DFT results

rhombohedral cesium germanium bromide, Bi substituting for Ge, 1 in 7 | DFT (LDA) | theoretical widest gap near the Fermi level 0.491 eV | theoretical gap between filled and empty levels 0.000 eV
(100)-oriented TiNbO4 surface [I-4m2, tetragonal], 7.8 Å film | DFT (LDA) (remark: doubtful: it includes the strain energy of another functional's geometry) | surface energy 0.90 J/m2
Nb2O3Se [P3m1, trigonal], under -3% of biaxial strain in the (0001) plane (on the ordered crystal's own axes) | PBE+D3(BJ) (remark: doubtful) | density of states within about 0.4 eV of the Fermi level 0.774 states/eV per atom
24H-CdI2 [P3m1], sheet, 1 layer | optB88-vdW | cleavage energy 0.24 J/m2
Ta2VC3 [I4/mmm] | DFT (LDA) (remark: doubtful: it includes the strain energy of another functional's geometry) | formation energy -0.64 eV/atom
silica [Cc, monoclinic] | WC | theoretical band gap 5.82 eV [experiment: SiO2 (amorphous): band gap = 8.9 eV (approximate)]
TiCrC2 [R-3m], neutral Ti-on-Cr antisite, 28-atom cell, from the pure elements | DFT-PBEsol | formation energy -1.69 eV
BaHfO2 [R3m, rhombohedral] | DFT-PBEsol | lattice constant a 3.653 Å | lattice constant c 20.39 Å | density 7.355 g/cm³ | mean distance to the nearest neighbour 2.146 Å | shortest distance between two atoms 1.954 Å
ordered GaP0.5As0.5 [C2, monoclinic] | DFT-PBE | lattice constant a 5.623 Å | lattice constant b 16.87 Å | lattice constant c 5.623 Å
monoclinic AlGaO3 [C2/m] | revPBE+D3 | formation energy -2.41 eV/atom
WSSe [Cm, monoclinic], 2D sheet, 2 layers | PBE+D3(BJ) | theoretical smallest direct gap 1.524 eV [experiment: WSSe (alloy, P63/mmc): optical gap = 1.77 eV (1 layer, micro-photoluminescence peak)]
TaWGe2Si2 [Cm, monoclinic] | DFT-r2SCAN | density of states within about 0.4 eV of the Fermi level 0.241 states/eV per atom | energy of mixing from WGeSi and TaGeSi in the Cm structure 0.498 meV/atom
GeSi2O6 [C2], neutral Ge vacancy, 36-atom cell | DFT-PBEsol | mean outward shift of the defect site's first shell of neighbours -0.161 Å | largest shift of a host atom 0.343 Å
ordered MoS1.5Se0.5 [Cm, monoclinic], 2D sheet, 1 layer | r2SCAN+D3(BJ) (remark: doubtful) | ionization potential 5.76 eV
(010)-oriented YSc2N3 surface [Immm, orthorhombic], 9.3 Å film | DFT (LDA) (remark: doubtful: it includes the strain energy of another functional's geometry) | surface energy 1.42 J/m2
ordered CuIn0.5Al0.5O2 [C2/m, monoclinic] | SevenNet-0 (machine-learned potential) | shear modulus (Hill average) 46.89 GPa | Young's modulus (Hill average) 126.5 GPa | Poisson's ratio (Hill average) 0.349
Ta2GaC MAX phase [P6_3/mmc, hexagonal] | DFT-PBEsol | formation energy -0.59 eV/atom
CoIr2Al3 [P-3m1] | DFT-PBEsol | bulk modulus 228 GPa
KYSO [P2/m, monoclinic] | DFT-PBEsol | formation energy -2.26 eV/atom
SnPbSTe [Cm, monoclinic] | DFT-PBE | lattice constant a 7.686 Å | lattice constant b 4.368 Å | lattice constant c 7.580 Å | density 6.733 g/cm³ | mean distance to the nearest neighbour 2.928 Å | β of the conventional cell 109.8 °
Ba4Zr2SnPbO12 [I4/mmm, tetragonal] | LAK (remark: doubtful: it includes the strain energy of another functional's geometry) | energy of mixing from Ba2ZrSnO6 and Ba2ZrPbO6 in the P4/mmm structure -2.719 meV/atom
(110)-oriented RuFe2Ni surface [P4/mmm, tetragonal], 4.2 Å film | LDA (VWN) (remark: doubtful: it includes the strain energy of another functional's geometry) | surface energy 2.58 J/m2
(001)-oriented tetragonal scheelite bismuth vanadate surface, 11.6 Å film | BLYP (remark: doubtful: it includes the strain energy of another functional's geometry) | surface energy 0.20 J/m2
(110)-oriented Li2ClF surface [P4/mmm, tetragonal], 16.5 Å film | DFT (LDA) (remark: doubtful: the cells may differ in a second way, such as a distortion that only some of them made, so their differences needn't come from the stated change) | theoretical band gap 6.26 eV